Simulation summary

PBEsol run on Pb3S2Se (space group P-3m1), chlorine at the sulfur position (ClS), 1 out of 8 (remark: doubtful) finished: energy of substitution = -0.18 eV
WC run on Sc2TiSiO7 (space group Cm), (010) surface, 12.9 Å film finished: VBM depth below vacuum = 6.25 eV
PBE+D3(BJ) run on Nb3Br8 (space group R-3m), freestanding sheet, 2-layer stack finished: EA = 4.26 eV
PBE run on PtPdSi2 (space group Pmn21), (010) slab, 11.1 Å thick film finished: WF = 4.80 eV
r2SCAN run on InAlSb2 (space group R3m), (11-20) slab, 6.7 Å thick film finished: VBM depth below vacuum = 4.95 eV
PBE run on Al3As2P (space group Cmc21) (remark: doubtful) finished: CBM effective mass = 0.32 m_e
r2SCAN run on HfZrTi2N4 (space group I-4m2), neutral titanium vacancy (VTi) (site 2 of 2), 32-atom simulation cell, with respect to the elemental phases finished: formation energy = 2.43 eV
PBEsol run on Mg3CdZn2S6 (space group C2) finished: average high-frequency dielectric constant = 5.031, mean long-wavelength refractive index = 2.243
SevenNet-0 (machine-learned potential) run on Se (space group P3121), substitutional iodine atom (ISe), 1-in-27 doping, with -1% equibiaxial strain parallel to (0001) finished: energy of substitution = -0.03 eV
PW91 run on WGeSi (space group Cmcm), (010) surface, 16.1 Å film finished: electronic density of states near the Fermi level (within about 0.2 eV) = 0.453 states/eV per atom
PBE run on NbMoCo4 (space group F-43m) finished: volume per atom = 12.4 Å3/atom
r2SCAN+rVV10 run on Sn2S2SeTe (space group P3m1) finished: electronic density of states near the Fermi level (within about 0.4 eV) = 0.215 states/eV per atom
r2SCAN run on ZrTiSi4 (space group P2/c), (001) slab, 8.5 Å thick film finished: γ_surf = 2.03 J/m^2
HSE06@PBE run on Ruddlesden-Popper Ba2PbO4, (001) slab, 6.7 Å thick film finished: VBM depth below vacuum = 4.77 eV
PET-OMat-S (machine-learned potential) run on Ge3C (space group P-6m2), (11-20) slab, 3.6 Å thick film finished: γ_surf = 0.19 J/m^2
PBE run on LiIn2 (space group P-3m1), (0001) surface, 14.4 Å film finished: γ_surf = 0.56 J/m^2
PBEsol run on LuF3 (space group P-3m1), (11-20) slab, 3.9 Å thick film finished: γ_surf = 0.23 J/m^2
PBE run on zinc-blende GaAs (space group F-43m), tellurium at the arsenic position (TeAs), 1 out of 16 finished: lattice constant a = 5.822 Å, average distance from the impurity site to the 4 nearest atoms = 2.737 Å, volume change per atom = 2.835 %
PBE run on RbLaO2 (space group R-3m), (11-20) slab, 5.6 Å thick film finished: EA = 1.40 eV
revPBE+D3(BJ) run on LuIn3 (space group Pm-3m) finished: electronic density of states near the Fermi level (within about 0.2 eV) = 0.420 states/eV per atom
PBEsol run on Ta2S5 (space group Pmmn), (010) slab, 22.5 Å thick film finished: avg. NN distance r_NN = 2.266 Å, z_max − z_min of the slab's atomic positions = 20.59 Å, smallest interatomic separation = 2.160 Å
PBEsol run on monoclinic InGaO3 (space group C2/m), (001) slab, 17.7 Å thick film finished: avg. NN distance r_NN = 1.898 Å, z_max − z_min of the slab's atomic positions = 16.70 Å, smallest interatomic separation = 1.817 Å
HSE06@PBE run on InP, thin (110)-oriented layer, approximately 10 Å thick, with As on the outermost P sites finished: VBM depth below vacuum = 5.28 eV
PET-OMat-S (machine-learned potential) run on Ti2HfCN2 (space group Imm2), (010) surface, 8.7 Å film finished: γ_surf = 1.25 J/m^2
PBE run on SrCaBr4 (space group R-3m), (11-20) slab, 5.2 Å thick film finished: calculated band gap = 3.92 eV
PBEsol run on NbCoPb (space group F-43m), tungsten at the niobium position (WNb), 1 out of 8 finished: calculated largest E_g near the Fermi energy = 0.922 eV, calculated HOMO-LUMO gap = 0.000 eV
WC run on In2AsP (space group P-4m2) (remark: doubtful: it includes the strain energy of another functional's geometry) finished: excess enthalpy over a mechanical mixture of F-43m InP and F-43m InAs = 6.579 meV atom⁻¹
PBE+D3(BJ) run on Bi2Te2Se (space group R-3m), freestanding sheet, 2-layer stack finished: EA = 4.57 eV
r2SCAN run on In3Al2GaN6 (space group Cm), arsenic at the nitrogen position (AsN) (site 4 of 4), 1 out of 24 (remark: doubtful: it includes the strain energy of another functional's geometry) finished: energy of substitution = 3.43 eV
PBE+D3(BJ) run on GaAlN2 (space group Pm), neutral gallium antisite on the aluminum site (GaAl) (site 2 of 4), 32-atom simulation cell, with respect to the elemental phases (remark: doubtful: it includes the strain energy of another functional's geometry) finished: formation energy = 1.99 eV
PBE0@PBE run on CdCl2 (space group P-4m2), freestanding sheet, 5-layer stack finished: VBM depth below vacuum = 9.19 eV
HSE06@PBE run on stishovite (SiO2) (space group P42/mnm), (110) slab, 8.8 Å thick film finished: calculated band gap = 5.62 eV [expt.: bulk SiO2 (P42/mnm): optical gap = 8.75 eV (single crystal, 290 K, optical absorption threshold)]